DFT results

sapphire (Al2O3) by PET-OMat-S (machine-learned potential) → mean atomic volume 9 A^3/atom [measured: volume 8.50 Å³/atom (diffraction)]
PdCo [R-3m] by PBE (remark: not the ground state) → mean atomic volume 13 A^3/atom
ordered HfS1.5Se0.5 [P-3m1] by PBE+D3(BJ) → mean atomic volume 22 A^3/atom
InGa4AlP6 [R3], biaxially strained by -1% in the (0001) plane by PBEsol → mean atomic volume 21 A^3/atom
TaAs2 [C2/m], biaxially strained by +0.8% in the (010) plane by PBEsol → mean atomic volume 18 A^3/atom
Ta2Mo3Co3 [Amm2] by PBE → mean atomic volume 15 A^3/atom
Li2CdSi [P-6m2] by SCAN → mean atomic volume 18 A^3/atom
CoNi3Si8 [Cmmm] by r2SCAN → mean atomic volume 13 A^3/atom
TiTaC [R3m] by PBEsol → mean atomic volume 13 A^3/atom
MnAuSb [F-43m] by r2SCAN (remark: not the ground state) → mean atomic volume 22 A^3/atom [measured: volume 21.58 Å³/atom (diffraction)]
B1 ZrN by PBE → mean atomic volume 12 A^3/atom [measured: volume 11.99 Å³/atom (diffraction)]
Sr2HfZrO6 [Fm-3m] by SCAN → mean atomic volume 14 A^3/atom
Nb2O3Se [P3m1] by PBE+D3(BJ) → mean atomic volume 14 A^3/atom
Hf2TiCrN4 [P2/m], biaxially strained by +3% in the (100) plane by PBE → mean atomic volume 11 A^3/atom
WZ GaAs by GFN1-xTB (tight binding) → mean atomic volume 24 A^3/atom [measured: GaAs (F-43m): volume 22.59 Å³/atom (diffraction)]
CuAu-I ordered In0.5Ga0.5As [P-4m2], biaxially strained by +0.75% in the (001) plane by revPBE → mean atomic volume 27 A^3/atom